| Compound | Space group | System | Method | Remark | Result | measured |
|---|---|---|---|---|---|---|
| Hg3Cd3SeTe5 | P3m1 | - | WC | doubtful: it includes the strain energy of another functional's geometry | energy of formation -0.24 eV per atom | - |
| ordered W0.75Mo0.25S2 | P-6m2 | -1.5% biaxial strain in the (0001) plane | PBE+D3(BJ) | - | computed smallest direct gap 1.680 eV | W0.75Mo0.25S2 (alloy, P63/mmc): band gap = 2.27 eV (1 layer, 300 K, scanning tunnelling spectroscopy) |
| Li2BaTa2O7 | I4/mmm | +1.5% uniaxial strain along [110] | PET-OMat-S (machine-learned potential) | - | volume 12.5 Å³ per atom | - |
| ordered In1.5Ga0.5O3 | R3 | - | DFT (LDA) | doubtful: it includes the strain energy of another functional's geometry | energy of formation -1.87 eV per atom | - |